DFT results

compound; symmetry; case; method; remark; result; measured
VTaY₂O₈; I-4m2; -; DD-RSH-CAM; -; theoretical Eg 6.56 eV; -
Sc₄O₂SbTe; P-6m2; -; vdW-DF2; -; DOS near EF (about ±0.2 eV) 0.498 states/eV per atom; -
CuYSeTe; R-3m; -; MACE-MPA-0 (machine-learned potential); "doubtful: it relaxed to a cell whose proportions differ from the given one's by over 8%; without LO-TO splitting"; top zone-centre optical mode 211 cm-1; -
SrB₂C₂; I4/mcm; -; PBEsol; -; "second-order elastic constant C44 61.50 GPa; highest Γ-point phonon frequency of the simulation cell 1264 cm-1; isotropic Poisson ratio (VRH) 0.210; speed of sound (longitudinal, polycrystalline) 8.310 km/s; vt (polycrystal) 5.036 km/s; Debye characteristic temperature from elastic data 732.1 K"; -
AgPtCaGe₂; F222; in the unit cell of SrPtAgGe₂; r2SCAN; without LO-TO splitting; top zone-centre optical mode 211 cm-1; -
B₄N₃P; Cm; -1.5% biaxial (001) strain at constant perpendicular cell length; GFN1-xTB (tight binding); -; "elastic strain energy 7.982 meV per atom; mean in-plane stress (negative in compression) -11.95 GPa"; -
ThK₂Sb₂; P-3m1; -; MS1; -; theoretical minimum direct band gap 1.164 eV; -
AgMgCl₃; R-3; +4.5% biaxial strain parallel to (0001); PET-OMAD-S+D3(BJ) (machine-learned potential); -; average volume per atom 21.2 A^3/atom; -
AlCu₂Ag; I4/mmm; -; HSE06; -; theoretical Eg 0.00 eV; -
InMn₂B₂; Cmmm; -; AM05; -; DOS near EF (about ±0.2 eV) 0.750 states/eV per atom; -
AgCuGeSeTe₂; P2₁; -; PET-OMat-S (machine-learned potential); -; "Voigt–Reuss–Hill shear modulus 14.43 GPa; Young's modulus (Voigt–Reuss–Hill average) 39.17 GPa; highest Γ-point phonon frequency of the simulation cell 215.2 cm-1; mixing enthalpy with respect to Cmc21 Ag₂GeSeTe₂ and Cmc21 Cu₂GeSeTe₂ 0.172 meV per atom; isotropic Poisson ratio (VRH) 0.357; speed of sound (longitudinal, polycrystalline) 3.369 km/s"; -
LaNi2Ge; R-3m; -; r2SCAN; -; "phonon-limited basal-plane resistivity at room temperature 14.11 μΩ cm; ρph(300 K) along c 59.31 μΩ cm; electron-phonon interaction constant lambda 0.374; electronic MFP λe (T = 300 K) 6.737 nm"; -
NbTa₄MoC₆; P3m1; -; rSCAN; -; formation energy from the elements -0.60 eV per atom; -
AuIn₂AlO₆; P-1; -; r2SCAN; -; average volume per atom 11.3 A^3/atom; -
NiAl; Amm2; -; HSE06; -; average volume per atom 13.7 A^3/atom; NiAl (Pm-3m): volume 11.96 Å³/atom (diffraction)
ordered Hg₀.₂₅Zn₀.₇₅Se₀.₂₅Te₀.₇₅; R3m; pressure: 2 GPa; r2SCANh; -; theoretical Eg 0.84 eV; -
ScYLa₂O₆; P1; -; PBEsol; -; static relative permittivity 17.1; -
MoV₃N₄; P-6m2; -; PBEsol; -; "lowest Γ-point phonon frequency excluding acoustic modes (imaginary reported as negative) 259.6 cm-1; phonon-limited basal-plane resistivity at room temperature 10.87 μΩ cm; ρph(300 K) along c 7.651 μΩ cm; electron-phonon interaction constant lambda 0.130; electronic MFP λe (T = 300 K) 17.63 nm"; -
RuRh; Pm-3m; -; HSE06; "doubtful; without LO-TO splitting"; top zone-centre optical mode 132 cm-1; -
ordered PtGe₀.₅Si₀.₅; Cm; in the unit cell of Sn₂GeSi; PBEsol; -; "DOS near EF (about ±0.2 eV) 0.420 states/eV per atom; unscreened plasma energy averaged over polarisation directions 5.558 eV; directionally averaged resistivity–mean free path product 12.84 10⁻¹⁶ Ω m²"; -
Cd₂K₂F₄BrCl; I4mm; -; PBEsol; -; average volume per atom 21.8 A^3/atom; -
wurtzite cadmium monosulfide; -; -; HSE06; -; lowest Γ-point phonon frequency excluding acoustic modes (imaginary reported as negative) 45.75 cm-1; -
L10 PtNi; -; -; PET-OMat-S (machine-learned potential); -; average volume per atom 13.3 A^3/atom; -
TaLuN₂O; Fmm2; -; MACE-MPA-0 (machine-learned potential); -; formation energy from the elements -1.92 eV per atom; -
GaLiF₄; Cmmm; -; PBEsol; -; electron band mass 0.62 m_e; -
InLuSi₂O₇; C2; -; MACE-MPA-0 (machine-learned potential); -; average volume per atom 12.6 A^3/atom; -
AgAuMg₂; Fm-3m; initial space group: Fm-3m; WC; -; "DOS near EF (about ±0.2 eV) 0.272 states/eV per atom; mean carrier speed at the Fermi energy 12.69 10⁵ m/s"; -
Tl3VO4; Imm2; +0.75% uniaxial strain along [100]; evGW@r2SCAN; doubtful: the step to a band edge, which was taken from another method's bands, may not hold here; theoretical Eg 3.89 eV; -
RhNaS₂; P-3m1; -; r2SCANh; -; theoretical Eg 1.93 eV; -
Cu₈PtNi; P2/m; -; r2SCAN; -; avg. NN distance at the Pt site (12 neighbors) 2.585 angstrom; -
TaRh5; Cmmm; -; MACE-MPA-0 (machine-learned potential); -; formation energy from the elements -0.37 eV per atom; -
GaAuTe₂; P1; +0.5% biaxial strain parallel to (001); rVV10; -; "elastic strain energy 0.290 meV per atom; mean in-plane stress (negative in compression) 0.303 GPa"; -